DFT results

Crystal & Symmetry & measured & Method & Result \\
\hline
C$_3$H$_9$F$_5$OSiTe & P2$_1$/c & volume = 11.71 Å³/atom (100 K, diffraction) & r²SCAN+rVV10 & atomic volume 10.9 Å3/atom \\
ScZr$_3$Ni$_2$ & Pmc2$_1$ & - & r²SCAN & imaginary part of the interband dielectric function at 3 eV 17; imaginary part of the interband dielectric function at 5 eV 7.8 \\
Na$_2$Ca$_2$Ta$_3$O$_{10}$ & I4/mmm & - & r²SCAN & formation energy per atom -2.97 eV atom⁻¹ \\
IrH2F6 & P21/c & - & r²SCAN+rVV10 & atomic volume 10.7 Å3/atom \\
C$_8$HKN$_4$O$_2$ & P2$_1$/c & - & r²SCAN+rVV10 & m$_e$* 5.00 m0 \\
Na2LiInF6 & P21/c & - & r²SCAN & shortest Li–F distance 2.02 Å; shortest In–F distance 2.08 Å; shortest Na–F distance 2.27 Å \\
SrBiSb & P2$_1$/m & - & r²SCAN+rVV10 & Bi 6s orbital occupancy per atom 1.9; occupied Bi 6s band center relative to the Fermi level -10.88 eV; Bi 6p orbital occupancy per atom 3.6; occupied Bi 6p band center relative to the Fermi level -2.42 eV; Sb 5s orbital occupancy per atom 1.8; occupied Sb 5s band center relative to the Fermi level -9.55 eV \\
Bi3FeCr2O12 & C2/c & - & r²SCAN+U shifted to the HSE06 gap & refractive index n$_b$ at 589 nm 2.51; index of refraction at 34° to the a-axis for a wavelength of 589 nm 2.67; refractive index (589 nm, 50° from c) 2.70 \\
La2MgO4 & Cmce & - & r²SCAN & electron density-of-states effective mass 1.1 m0; N$_c$ at 300 K 3e+19 cm⁻³; splitting between the lowest and second-lowest conduction bands 0.69 eV; effective mass of a hole (m*$_h$) 2.6 m0; effective hole mass for density of states calculations 4.7 m0; effective DOS N$_v$ (T = 300 K) 2.5e+20 cm⁻³ \\
V7S12 & C2/m & - & r²SCAN+rVV10 & total magnetic moment per atom 0.00 μB per atom \\
AgPd$_3$S$_4$ & P4$_2$/m & - & r²SCAN & interband ε$_2$ averaged over 800–2500 nm 12 \\
CuCa2TeO6 & #14 & - & r²SCAN & Cu-projected spin moment magnitude from a calculation with spin-orbit coupling 0.68 μ_B \\
C12H8MnN8 & P21 & - & r²SCAN+rVV10 shifted to the HSE06 gap & index of refraction at 42° to the a-axis for a wavelength of 589 nm 1.77; refractive index n$_b$ at 589 nm 1.99; refractive index (589 nm, 21° from c) 2.03 \\
FeNi$_6$Pd & P$\bar{6}$m2 & - & r²SCAN & magnetisation μ$_{0M}$ 1.02 T; degree of spin polarisation at the Fermi energy -76 % \\
TiRhSn & Cm & - & r²SCAN & elastic modulus c$_{46}$ -1.1 GPa \\
TiCu$_2$ & I4/mmm & - & r²SCAN & imaginary part of the interband dielectric function at 3 eV 13; imaginary part of the interband dielectric function at 5 eV 11 \\
LaCo$_2$B$_6$ & Immm & - & r²SCAN & free-carrier plasma energy without interband screening 2.82 eV; minimum Drude plasma frequency over polarization directions 1.71 eV; ħω of the lowest plasmon 17.82 eV; solar energy absorption of an opaque layer 50 %; T$_{lum}$ (film thickness 10 nm) 31 %; spectral width of the indefinite-permittivity range 0.00 eV \\
C5H5N5 & P21/c & - & r²SCAN+rVV10 & m$_e$* (9° from [100]) 1.9 m0; m$_e$* along b 5.1 m0; conduction-band effective mass at 9° from the normal to the (001) plane 8.0 m0 \\
Y6Rh2AsTe3 & C2/m & - & r²SCAN+rVV10 & real part of the relative permittivity at 633 nm 11; ε″(633 nm) 9.3 \\
KIn$_2$PuI$_6$ & R3 & - & r²SCAN+U & shortest Pu–I distance 3.11 Å; shortest In–I distance 3.44 Å; shortest K–I distance 3.47 Å \\
Ag$_3$ReBr$_7$ & Cm & - & r²SCAN+rVV10 & avg. Bader charge (Ag) 0.50 e; avg. Bader charge (Re) 1.46 e; avg. Bader charge (Br) -0.42 e \\
Rb$_3$In$_2$Bi$_3$ & Cmcm & - & r²SCAN+rVV10 & avg. Bader charge (Rb) 0.72 e; avg. Bader charge (In) 0.19 e; avg. Bader charge (Bi) -0.85 e \\
LaYGe$_2$ & Amm2 & - & r²SCAN & shortest Ge–Ge distance 2.70 Å; shortest La–Ge distance 3.06 Å; shortest Y–Ge distance 3.06 Å \\
Rh2Pt9Zn & P4/mmm & - & r²SCAN & V$_{zz}$(Rh) 0.73 ×10²¹ V/m²; EFG asymmetry parameter η at the Rh site 0.00; V$_{zz}$(Zn) -0.30 ×10²¹ V/m²; EFG asymmetry parameter η at the Zn site 0.00; size of the Zn NMR quadrupolar coupling C$_Q$ 0.898 MHz; position of the highest-frequency peak in the zinc NQR spectrum 0.269 MHz \\